Simulation summary

formula, symmetry, case, functional, result, experiment
Ga, R-3m, -0.75% biaxial strain in the (0001) plane, BEEF-vdW, density of states within about 0.4 eV of the Fermi energy 0.339 states/eV per atom; mean in-plane stress (negative in compression) -0.621 GPa, -
triclinic C14H30Cl2N4O8, P1, P = 4 GPa, rVV10, lattice constant a 6.452 Å; b-axis length 8.081 Å; c lattice constant 8.219 Å; crystal density 1.799 g/cm^3; average distance from each atom to its closest neighbor 1.161 Å; shortest Cl–X distance (X in the first shell) 1.459 Å, "C14H30Cl2N4O8 (P1): a = 6.733, b = 8.652, c = 8.876 Å (single crystal, 298 K, single-crystal XRD, on the paper's own axes)"